First-principles data

* 8H-SiC in P63mc, -0.8% biaxial strain in the (10-10) plane: WC calculated band gap 1.62 eV; vs measured: unstrained SiC (8H, P63mc): band gap = 2.86 eV (indirect, exciton gap)
* tetragonal lithium indium oxide (LiInO2) in P4/nmm, tetragonal, +1.5% (001) biaxial strain, out-of-plane dimension fixed: GW (G0W0 from PBEsol) calculated band gap 2.58 eV; vs measured: LiInO2 (I41/amd): optical gap = 4.0 eV (from a Tauc plot, at an unstated temperature, by diffuse reflectance, on a powder)
* cubic scandium dodecaboride, -2.25% (110) biaxial strain, out-of-plane dimension fixed: LAK calculated band gap 0.00 eV; vs measured: unstrained ScB12 (phase not stated): band gap = 0 eV (a metal, no gap)
* hexagonal strontium titanate (SrTiO3) in P63/mmc, hexagonal: PBE calculated band gap 1.85 eV; vs measured: SrTiO3 (perovskite, Pm-3m): band gap = 3.26 eV
* Hf2SSe3 in P3m1: PBE+D3(BJ) calculated band gap 0.25 eV; vs measured: Hf2SSe3 (alloy, P-3m1): band gap = 1.35 eV (300 K, optical absorption edge)
* tetragonal ordered Ta1.5Nb0.5S5 in P4mm, tetragonal, at a pressure of 4 GPa: PW91 calculated band gap 0.00 eV
* tin dioxide (SnO2), atomically thin sheet: HSE06 calculated band gap 4.19 eV
* pyrochlore lanthanum dititanate, +2% (001) biaxial strain, out-of-plane dimension fixed: HSE06 calculated band gap 4.27 eV; vs measured: unstrained La2Ti2O7 (P21): optical gap = 4.0 eV
* rock-salt CaTe in Fm-3m, +1% uniaxial strain along [001]: GW (G0W0 from PBE) calculated band gap 2.77 eV; vs measured: unstrained CaTe (Fm-3m): optical gap = 4.1 eV
* tetrataenite (NiFe): revPBE calculated band gap 0.00 eV
* orthorhombic Mn5FeSn2 in Amm2, orthorhombic, -1.2% equibiaxial strain in (010): LDA calculated band gap 0.00 eV
* monoclinic Ga4HfGeSi2O14 in Cm, monoclinic: HSE06 calculated band gap 4.79 eV
* GeBiGaTe4, sheet: HSE06 calculated band gap 0.00 eV
* tetragonal BaZrO2I2 in P4mm, tetragonal, fixed SrZrO2I2 cell: PBE+D3(BJ) calculated band gap 1.01 eV
* rhombohedral gallium arsenide (GaAs) in R-3m, rhombohedral: r2SCAN calculated band gap 0.45 eV; vs measured: GaAs (F-43m): band gap = 1.35 eV (direct)
* calcium oxide (CaO), at a pressure of 6 GPa: PBE+D3 (remark: doubtful) calculated band gap 3.63 eV; vs measured: CaO (Fm-3m) at ambient pressure: band gap = 7.0 eV
* tetragonal Cd2HgSeTe2 in I-4m2, tetragonal: HSE03 calculated band gap 0.63 eV
* ZrO2 in P42/nmc, +1.2% biaxial strain in the (001) plane: HSE06@PBE calculated band gap 5.84 eV; vs measured: unstrained ZrO2 (tetragonal, P42/nmc): band gap = 5.8 eV
* tetragonal Lu2ScInN4 in I-4m2, tetragonal, -1.5% equibiaxial strain in (110): PBE calculated band gap 0.50 eV
* rhombohedral aluminum carbide in R-3m, rhombohedral, +3% equibiaxial strain in (11-20): PBE calculated band gap 1.05 eV; vs measured: unstrained Al4C3 (R-3m): band gap = 2.3 eV (single crystal, optical absorption)
* trigonal InGa3TeSe3 in P3m1, trigonal, +2.4% [1-100]/[11-20] shear strain: r²SCAN+D3(BJ)-ATM calculated band gap 0.81 eV
* AuCu3O2 in R-3m: GW (G0W0 from PBE) calculated band gap 0.85 eV
* Cd2TiO4 in Pbam, on the lattice of Cd2SnO4: PBEsol calculated band gap 1.31 eV
* rhombohedral ordered Si0.5Ge0.2Sn0.3 in R3m, rhombohedral, at a pressure of 6 GPa: r2SCAN calculated band gap 0.00 eV
* WMoS2Se2 in P3m1, -2% uniaxial strain along [11-20]: PBE+D3(BJ) calculated band gap 0.34 eV; vs measured: WMoS2Se2 (alloy, P63/mmc): optical gap = 1.74 eV (nanostructure, UV-Vis absorbance)
* hexagonal indium monosulfide (InS) in P63/mmc, hexagonal: PBE+D3(BJ) calculated band gap 0.78 eV; vs measured: InS (orthorhombic, Pnnm): band gap = 1.9 eV
* Sn3MgO4, atomically thin sheet, under an in-plane biaxial strain of +1.5%: HSE06 calculated band gap 3.43 eV
* tetragonal cadmium oxide (CdO) in P42/mnm, tetragonal: WC calculated band gap 0.00 eV; vs measured: CdO (Fm-3m): band gap = 0.8 eV
* trigonal PtCu in P3m1, trigonal, +2.25% equibiaxial strain in (0001): r2SCAN calculated band gap 0.00 eV
* hexagonal AgAl in P-6m2, hexagonal, +1.6% (0001) biaxial strain, out-of-plane dimension fixed: PW91 calculated band gap 0.00 eV
* KPbCO3F in P-6m2: B3LYP calculated band gap 4.79 eV
* trigonal AlIn2N3 in P-3m1, trigonal: PBEsol calculated band gap 1.19 eV